DFT results

Compound  Symmetry  System  Theory  Calculated smallest direct gap [eV]  measured
BaGeF4  P4/mmm  -  LDA  4.323  -
MgAs2  I4122  at 2 GPa  DD-RSH-CAM  1.458  -
PbO  P63/mmc  on the lattice of BaO  HSE06  0.391  unstrained PbO (P4/nmm): smallest direct gap 2.84 eV (300 K, optical absorption)
NaIrS2  R3m  -  HLE17  1.562  -
Mg2Al2O5  Ima2  -  PBEsol  3.284  -
1T-HfSe2  P-3m1  -  r2SCANh  2.317  smallest direct gap 2.02 eV (1T, reflectivity)
ZnTe  P3m1  -  PBEsol  1.243  ZnTe (zinc blende, F-43m): band gap 2.25 eV
Sc3GaO6  P-3m1  -  SCAN  2.965  -
K3NaZn2Se4  Cm  -  RS-DDH  3.638  -
Sr3Ca3GeO8  C2/m  -  M06-2X  6.198  -
Al3NPAs  Imm2  -  HSE06  1.213  -
MgBiO3  R-3  -1% biaxial strain in the (10-10) plane  LDA  0.907  -
CsRb2Na3P2  R-3m  -  r2SCANh  1.089  -
3R-MoS2  -  +3% uniaxial strain along [11-20]  B3LYP  2.493  -
Li4AuCl3  Pm-3m  -  EV93  3.963  -
CaN2Cl2  C2/m  +1.6% biaxial strain in the (001) plane  GW (G₀W₀@PBEsol)  9.479  -
SrS2  I4/mcm  -  DD-PBE0  3.255  -
POFCl2  P21/c  -  evGW0@PBEsol  9.303  -
β-CsSiH3  -  -  SCAN0  3.836  -
Zn2HfSnO6  R3  -  HSE06  4.431  -
ZrGe4SiN8  R3m  -  HSE06  2.719  -
α-Si3N4  -  +2.25% shear strain between [0001] and [11-20]  CAM-B3LYP  9.525  unstrained Si3N4 (P31c): optical gap 5.6 eV (powder, diffuse reflectance edge)
BaSrHf2O6  R3  +2.25% shear strain between [0001] and [11-20]  DD-RSH-CAM  7.603  -
LaCoO3  R-3c  -  r²SCAN  0.595  band gap 0.3 eV
c-BN  -  +2.25% shear strain between [110] and [001]  AK13  9.077  BN (hexagonal (layered), P63/mmc): smallest direct gap 6.42 eV (film, 300 K, photocurrent excitation spectroscopy)
MgGa2Se3Te  P1  +1.5% uniaxial strain along [010]  HSE06  2.563  -
CsK3Au2Bi2  Pm  -  HSE06  1.262  -
Ca2CdWO6  I4/m  at 6 GPa  DD-PBE0  4.801  -
Pb3SnSTe3  R3m  -  AM05  0.399  -
cubic CaZrF6  Fm-3m  +2.4% biaxial strain in the (001) plane  PBEsol  6.834  -
chalcopyrite ZnGeAs2  I-42d  -  evGW0@r2SCAN  1.156  band gap 1.15 eV
cubic CaSiO3 perovskite  Pm-3m  -1% uniaxial strain along [001]  r²SCAN  6.024  -